Calculated properties

crystal  symmetry  case  method  remark  result  expt.
CdIn2HfO6  P-6m2  -  GGA-PBE  doubtful: it includes the strain energy of another functional's geometry  ΔEf -1.80 eV per atom  -
rhombohedral GaLaO3  R-3c  -  GGA-PBE  -  lowest Γ-point phonon frequency excluding acoustic modes (imaginary reported as negative) 15.76 cm-1  -
ordered Sn₀.₃Ge₀.₄Si₀.₃  Cm  -  DFT-LDA  -  ΔEf 0.08 eV per atom  -
cubic perovskite potassium trifluoronickelate  -  +1.5% (001) biaxial strain  GGA-PBE  -  volumetric mass density 3.763 g/cm³; mean nearest-neighbour (NN) spacing 2.205 Å; shortest bond length from K to its first coordination sphere 2.879 Å; maximum first-shell bond length around potassium 2.914 Å; out-of-plane strain ε⊥ for the (001) orientation -0.898 %  unstrained KNiF3 (perovskite, Pm-3m): density 3.99 g/cm³
ZnPdW₆  P4/mmm  -  PET-OMAD-S (machine-learned potential)  without LO-TO splitting  highest-frequency Γ mode without LO–TO splitting 225 cm-1  -
Pb4SnSe4Te  R3m  -2.25% biaxial strain in the (0001) plane  GFN1-xTB (tight binding)  -  volume per atom 25.6 Å3/atom  -
SbB₃N₄  Imm2  lattice parameters set to AlB₃N₄ values  PBE+D3(BJ)  -  electronic density of states near the Fermi level (within about 0.2 eV) 0.342 states/eV per atom  -
ordered Hf₀.₇₅Zr₀.₂₅Se₂  -  freestanding sheet, ε = +6% along the shortest lattice translation, zero transverse strain  GGA-PBEsol  -  ionisation energy 5.68 eV  -
CdRb₄AsP  R3m  -  r2SCAN meta-GGA  -  volume per atom 41.9 Å3/atom  -
Co₂RuTa  P4/mmm  +1.8% shear deformation between [110] and [001]  GGA-PBE  -  mean nearest-neighbour (NN) spacing 2.619 Å; shortest bond length from Ru to its first coordination sphere 2.619 Å; maximum first-shell bond length around ruthenium 2.652 Å  -
SnGeSb₂Te₅  Cm  -1% [001] uniaxial strain  HSE03  -  calculated Eg 0.00 eV  -
Ti2RuFe  P4/mmm  -  RPBE  -  average Fermi velocity 3.696 10⁵ m/s  -
Ag2PdSn  P3m1  -  DFT-LDA  -  average Fermi velocity 6.822 10⁵ m/s  -
ordered Zr₀.₇₅Ti₀.₂₅N  I4/mmm  -  WC  -  electronic density of states near the Fermi level (within about 0.4 eV) 0.397 states/eV per atom  -
gallium monosulfide (GaS)  I4/mcm  at p = 2 GPa  GGA-PBEsol  -  volume per atom 19.1 Å3/atom  GaS (P63/mmc) at ambient pressure: volume 21.57 Å³/atom (diffraction)
MnHfSr₂O₆  P4/mmm  -  GGA-PBEsol  not the ground state; doubtful: it includes the strain energy of another functional's geometry  ΔEf -3.00 eV per atom  -
chalcopyrite CGSe  -  +0.5% (001) biaxial strain  MACE-MPA-0+D3(BJ) (machine-learned potential)  -  strain energy per atom 0.216 meV/atom; ⟨σ∥⟩ (tension positive) 0.320 GPa  -
SiSn  I-4m2  at 4 GPa  GFN1-xTB (tight binding)  -  volume per atom 18.3 Å3/atom  -
BaSrTi2O6  Cm  +2% biaxial strain in the (001) plane  GGA-PBEsol  -  strain energy per atom 5.082 meV/atom; ⟨σ∥⟩ (tension positive) 3.344 GPa  -
NbAlCd₂S₆  R3  +1.5% (11-20) biaxial strain  HSE06@PBE  -  calculated Eg 2.09 eV  -
ScInN2  C2/m  +0.5% biaxial strain in the (001) plane  DFT-LDA  -  strain energy per atom 0.700 meV/atom; ⟨σ∥⟩ (tension positive) 1.900 GPa  -
InTe₃  R3m  -  PET-OMat-S (machine-learned potential)  -  volume per atom 31.7 Å3/atom  -
LuYSi₂O₇  C2/m  -  HSE06 hybrid DFT  -  calculated Eg 6.56 eV  -
TiMo  Cmmm  -  r2SCAN+rVV10  -  electronic density of states near the Fermi level (within about 0.2 eV) 1.122 states/eV per atom; average Fermi velocity 4.599 10⁵ m/s  -